Simulation summary

S-site I (I_S) (site 3 of 3) in La₃AgSnS₇ (space group P6₃) (1 in 28) was studied in r2SCAN+D3(BJ), where its calculated widest gap near the Fermi level equals 1.714 eV and its calculated gap between filled and empty levels equals 0.274 eV.
AtCl3 (space group Cmc21) was studied in DFT (LDA), where its calculated widest gap near the Fermi level equals 1.062 eV and its calculated gap between filled and empty levels equals 1.062 eV.
Within DFT-HSE06, the (112̄0) surface of GaSiO₃ (space group P3̄1m) (9.4 Å film) is found to have a calculated band gap of 4.76 eV.
The (001) surface of YPdAl (space group Pnma) (15.3 Å film) was studied in DFT-HSE06, where its work function equals 3.22 eV.
The (010) surface of Ba2N2F (space group C2/c) (6.2 Å film) was studied in DFT-PBEsol, where its density of states within about 0.2 eV of the Fermi level equals 0.612 states/eV per atom.
Within rev-vdW-DF2, Bi₄SeS₃Cl₄ (space group Pm) (remark: doubtful: the cell and its end members may not have kept one structure) is found to have an energy of mixing from BiSCl and BiSeCl in the Pnma structure of 3.799 meV/atom.
Within DFT-r2SCAN, LiCN (space group Pnma) is found to have a volume of 17.6 Å³ per atom. Experimentally, it has a volume of 17.69 Å³/atom (diffraction).
Within DSH, a neutral Mg vacancy (Vac_Mg) (site 3 of 3) in Mg₅VO₆ (space group C2/m) (36-atom cell) is found to have a calculated gap between filled and empty levels of 2.748 eV, a net spin moment of the cell of 7 μB and a largest spin moment on one atom of 2.375 μB.
Ti₂C (dititanium carbide) (space group Pnma) was studied in r2SCAN+D3(BJ)-ATM, where its density of states within about 0.4 eV of the Fermi level equals 0.637 states/eV per atom.
A two-dimensional structure of WMoS₂Se₂ (space group P2/m) (2 layers) was studied in r2SCAN+D3(BJ), where its cleavage energy equals 0.49 J/m².
The (100) surface of Co₅Pd₂ (space group C2/m) (8.4 Å film) was studied in DFT-PBEsol, where its surface energy equals 2.39 J/m².
A neutral Ba vacancy (V_Ba) (next to 3 Ag and 4 Ga) in Ba₄Ag₃Ga (space group Pmm2) (32-atom cell, from the pure elements) was studied in BLYP (remark: doubtful: it includes the strain energy of another functional's geometry), where its formation energy equals 1.60 eV.
A neutral Rh-on-Ir antisite defect (Rh_Ir) in Ca₂IrRh₃ (space group R3̄m) (24-atom cell, from the pure elements) was studied in optB88-vdW (remark: doubtful: it includes the strain energy of another functional's geometry), where its formation energy equals 0.13 eV.
Within DFT-r2SCAN, Hf4RhIn (space group P4/mmm) is found to have a density of states within about 0.2 eV of the Fermi level of 0.608 states/eV per atom.
Within DFT-r2SCAN, In-site Pb (Pb_In) in chalcopyrite silver indium telluride (1 in 8) (remark: doubtful: the k-mesh, or the interpolation on it, may be too coarse) is found to have a lattice constant a of 6.568 Å and a lattice constant c of 12.83 Å.
Within DFT-HSE06, the (100) surface of Ba₂SnBi₂ (space group Cmc2₁) (4.7 Å film) is found to have a surface energy of 0.44 J/m².
Within vdW-DF-cx, the (001) surface of ScNi8P2 (space group C2/m) (6.7 Å film) (remark: doubtful: it includes the strain energy of another functional's geometry) is found to have a surface energy of 2.47 J/m².
A neutral Al vacancy (V_Al) (site 5 of 5) in Ti₄CuAl₅ (space group P3m1) (40-atom cell) was studied in DFT-r2SCAN, where its mean outward shift of the defect site's first shell of neighbours equals 0.022 Å and its largest shift of a host atom equals 0.068 Å.
Within DFT-r2SCAN, Pb₆Sn₂Se₂AsTe₅ (space group Cm) (far pair) (remark: doubtful) is found to have an interaction energy of the pair (negative for attraction) of -0.147 eV.
Within EAM (force field), CoCu₂Al₄ (space group Cm) is found to have a lowest optical phonon at the zone centre (negative if imaginary) of 91.35 cm⁻¹.
Within DFT-r2SCAN, a neutral Sc-on-Sr antisite defect (Sc_Sr) in Sr₂ScRuO₆ (space group R3̄) (30-atom cell) (remark: not the ground state) is found to have a net spin moment of the cell of 8 μB and a largest spin moment on one atom of 1.629 μB.
Within DFT-r2SCAN, a neutral Mg vacancy (next to 8 Mg) in D03 Mg3Y (space group Fm-3m) (32-atom cell) is found to have a density of states within about 0.4 eV of the Fermi level of 0.480 states/eV per atom.
Within DFT-PBEsol, Sn substituting for Al (site 1 of 2) in MnGaAl (space group Amm2) (1 in 12) is found to have a lattice constant a of 4.209 Å, a lattice constant b of 5.251 Å, a lattice constant c of 8.454 Å, a mean distance from the doped site to its 10 nearest neighbours of 2.769 Å and a change in volume per atom of 1.162 %.
Within PBEsol+D3(BJ), the (112̄0) surface of GaBAs₂ (space group P3m1) (7.3 Å film) is found to have a calculated band gap of 0.84 eV.